Computed values

DFT-r2SCAN gives the manganese boride Mn₃B₄ (Immm) a lattice constant a of 2.944 Å, a lattice constant b of 3.008 Å, a lattice constant c of 12.88 Å, a density of 6.057 g/cm³, a mean distance to the nearest neighbour of 1.936 Å and a shortest distance from Mn to its first shell of neighbours of 2.164 Å. As measured, Mn3B4 (Immm) has a = 2.96, b = 3.032, c = 12.86 Å (diffraction, on the paper's own axes) and a density of 6.12 g/cm³.
DFT-HSE06 predicts that trirutile V₂WO₆ (uniaxially strained by -0.75% along [100]) has a net magnetic moment of 0.44 μB per atom.
DFT-PBEsol predicts that Ti₅Rh₃ intermetallic (Im3̄m) has a Poisson's ratio (Hill average) of 0.373, a longitudinal speed of sound in a polycrystal of 5.710 km/s, a transverse speed of sound in a polycrystal of 2.565 km/s and an elastic Debye temperature of 352.4 K.
r²SCAN+SOC predicts that GdIn₂ intermetallic (P6/mmm) has a density of states within about 0.2 eV of the Fermi level of 0.468 states/eV per atom, a largest spin moment on one atom of 6.883 μB and a largest orbital moment on one atom, in size of 0.003 μB.
LAK predicts that the titanium vanadium oxide TiVO₄ (I4̄m2) has a net magnetic moment of 0.17 μB per atom.
TM gives Fe₆CoPt₂Ni intermetallic (P4mm) (under 5 GPa) a density of states within about 0.2 eV of the Fermi level of 0.703 states/eV per atom, a spin polarisation near the Fermi level of -51.10 % and a largest spin moment on one atom of 3.016 μB.
PET-MAD-S 1.6 (machine-learned potential) gives the indium gallium carbide In₃Ga₅C₆ (Pm) a volume of 14.5 Å³ per atom.
DFT-PBEsol gives YCu2AlCd (I4mm) (at 5 GPa) a theoretical band gap of 0.00 eV.
rVV10 predicts that C₈H₆O₄ (P1̄) (under 1 GPa) has a volume of 8.8 Å³ per atom. Measurements on C8H6O4 (P-1) at ambient pressure find a volume of 9.85 Å³/atom (298 K, diffraction).
DFT-HSE06 gives Zr₄Au₄AlGa₃ intermetallic (P4̄3m) (uniaxially strained by +1% along [001]) a theoretical smallest direct gap of 0.935 eV, a median energy of the optical transitions of 3.108 eV, an energy relative to the unstrained cell of 0.738 meV/atom and a uniaxial stress, positive in tension of 1.153 GPa.
DFT-PBEsol predicts that the lead tin zinc telluride PbSnZnTe₃ (Imm2) has a density of states within about 0.2 eV of the Fermi level of 0.223 states/eV per atom.
MS0 predicts that strontium metatantalate (SrTa₂O₆) (P3̄1m) (under biaxial strain of +2.4% in the (101̄0) plane) has a volume of 15.0 Å³ per atom. When unstrained SrTa2O6 (Pnma) is measured, the volume is 13.12 Å³/atom (diffraction).
DFT-HSE06 predicts that uranium nitride chloride (UNCl) (P4/nmm) (uniaxially strained by +3% along [001]) (remark: doubtful) has a theoretical band gap of 0.60 eV.
DFT-PBEsol predicts that the iron germanide Fe₉Ge (C2/m) (uniaxially strained by +1.6% along [001]) has a net magnetic moment of 2.01 μB per atom.
DFT-PBEsol predicts that CoPt₂Ni₅ intermetallic (I4/mmm) (uniaxially strained by -1.5% along [001]) has a net magnetic moment of 0.68 μB per atom.
MACE-MPA-0 (machine-learned potential) gives HgAg₂SiSSe₃ (Cm) a bulk modulus of 36 GPa.
DFT-PBEsol gives Cu₃Sn intermetallic (P6₃/mmc) ((112̄0) in-plane biaxial strain of +2.4%, no out-of-plane cell relaxation) an energy relative to the unstrained cell of 12.53 meV/atom and a mean in-plane stress, positive in tension of 5.865 GPa.
DFT-PBEsol gives Ga₆NP₅ (P3m1) (under biaxial strain of -1% in the (0001) plane) an energy relative to the unstrained cell of 2.727 meV/atom and a mean in-plane stress, positive in tension of -2.079 GPa.
HSE12 predicts that Cd₃Hg₂Se₄Te (Imm2) ((100) in-plane biaxial strain of +2%, no out-of-plane cell relaxation) has a theoretical smallest direct gap of 0.787 eV.
DFT-HSE06 gives RbZnSeH (R-3m) a density of 4.063 g/cm³, a mean distance to the nearest neighbour of 2.225 Å, a lattice constant a of 4.152 Å, a lattice constant c of 37.90 Å and a mean distance from the Rb site to its 6 nearest neighbours of 3.096 Å.
vdW-DF-cx gives the lithium iron iodide LiFeI₄ (P2/m) (FM) a net magnetic moment of 0.72 μB per atom.
optB88-vdW predicts that Ga₂PAs (R3̄m) has a volume of 23.0 Å³ per atom.
DFT-r2SCAN gives bismuth phosphate (BiPO₄) (I4₁/amd) a volume of 13.1 Å³ per atom. When BiPO4 (P21/m) is measured, the volume is 13.44 Å³/atom (diffraction).
DFT-PBEsol gives the chromium cobalt nickel boride Cr₄CoNiB₄ (Pmmm) (under biaxial strain of +2% in the (100) plane) a theoretical band gap of 0.00 eV.
DFT-PBEsol predicts that InMoN2 (R-3m) has a volume of 12.7 Å³ per atom.
SevenNet-0 (machine-learned potential) gives the iron titanium silicide FeTi₂Si₂ (Immm) a shear modulus (Hill average) of 58.56 GPa, a Young's modulus (Hill average) of 157.9 GPa, a Poisson's ratio (Hill average) of 0.348, a longitudinal speed of sound in a polycrystal of 7.154 km/s, a transverse speed of sound in a polycrystal of 3.453 km/s and an elastic Debye temperature of 478.9 K.
r²SCANh predicts that WInO4 (P-3m1) has a theoretical smallest direct gap of 5.163 eV.
DFT-r2SCAN predicts that MnPtCoSn (F-43m) has a net magnetic moment of 1.50 μB per atom.
AM05 gives W2Ta3Ni (Cm) (on the lattice of W2Mo3Ni) a density of states within about 0.2 eV of the Fermi level of 0.852 states/eV per atom.
PBEsol+DMFT predicts that CsCl-type TiRh has a largest lasting moment of a d shell in the paramagnet of 0.195 μB, a largest instantaneous moment of a d shell of 1.589 μB and a mass enhancement of the quasiparticles of 1.210.
DFT-HSE06 gives MnGe (P6/mmm) (spins ferromagnetic) (remark: doubtful) a volume of 18.6 Å³ per atom.
DFT-PBEsol predicts that TiMnCo₄Pb₂ intermetallic (P4/nmm) has a formation energy of 0.10 eV per atom.